First-principles data

Task: estimate the PET-OMAD-S (machine-learned potential) result for Pt2In3Sn (R3m).
Answer: shear modulus (Hill average) 27.52 GPa, Young's modulus (Hill average) 75.56 GPa, elastic constant C11 136.0 GPa, elastic constant C12 80.53 GPa, elastic constant C13 79.60 GPa and elastic constant C33 139.1 GPa

Task: estimate the PBEsol result for the (11-20) surface of CoAl2 (P-3m1) (4.1 Å film).
Answer: mean distance to the nearest neighbour 2.366 Å, distance between the film's outermost nuclei 2.906 Å and shortest distance between two atoms 2.177 Å

Task: estimate the PET-OMAD-S+D3(BJ) (machine-learned potential) result for Bi1 Cs12 Sb3 (Pm-3m, cubic) (remark: doubtful: the cell and its end members may not have kept one structure).
Answer: energy of mixing from Cs3Sb and Cs3Bi in the Fm-3m structure 0.602 meV/atom

Task: estimate the PBE result for CaSnO3 (R-3).
Answer: computed band gap 3.00 eV
Measurements on it find a band gap of 4.4 eV (powder, optical absorption).

Task: estimate the vdW-DF result for the (0001) surface of α-quartz SiO2 (P3221) (5.5 Å film).
Answer: computed smallest direct gap 3.490 eV
When bulk SiO2 (P42/mnm) is measured, the optical gap is 8.75 eV (single crystal, 290 K, optical absorption threshold).

Task: estimate the PBEsol result for a (100) film of ZrO2 (about 10 Å thick).
Answer: ionization potential 7.34 eV

Task: estimate the PBE result for a (001)-oriented ordered Hf0.5Ti0.5O2 surface (P2/c, monoclinic) (7.7 Å thick film).
Answer: ionization potential 6.07 eV

Task: estimate the r2SCAN result for rutile-type WO2.
Answer: density of states within about 0.2 eV of the Fermi level 0.242 states/eV per atom

Q: What does LDA give for a (100)-oriented orthorhombic YCrO3 surface (11.2 Å thick film) (remark: not the ground state)?
A: The net moment is 0.60 μB per atom.

Task: estimate the RPBE result for a (010)-oriented ordered NiP0.5As0.5 surface (C2/m, monoclinic) (5.2 Å thick film) (remark: doubtful: it includes the strain energy of another functional's geometry).
Answer: surface energy 1.07 J/m²

Q: What does r2SCAN give for B1 Ga1 N1 P1 (Pmn21, orthorhombic)?
A: The volume is 11.7 Å³ per atom.

Task: estimate the PBE result for a (001)-oriented scheelite-type HfGeO4 surface (10.6 Å thick film).
Answer: ionization potential 7.51 eV

Q: What does r2SCAN give for a neutral Ba monovacancy in Ba2 Ca1 O6 W1 (I4/m, tetragonal) (vs. pure elements, 40 atoms/cell) (remark: doubtful)?
A: The defect formation energy is 9.40 eV.

Task: estimate the r2SCAN result for Mo3 Ta2 W2 (C2/m, monoclinic).
Answer: density of states within about 0.2 eV of the Fermi level 0.407 states/eV per atom

Task: estimate the PBE result for Ge incorporated on the Al sublattice (site 1 of 3) in Al2 Ga1 P3 (C222, orthorhombic) (1 in every 8 substituted) (remark: doubtful: it includes the strain energy of another functional's geometry).
Answer: substitution energy 1.95 eV

Q: What does LDA give for a (110)-oriented Ge4 Sc1 V1 surface (F222, orthorhombic) (6.5 Å thick film)?
A: The work function is 4.21 eV.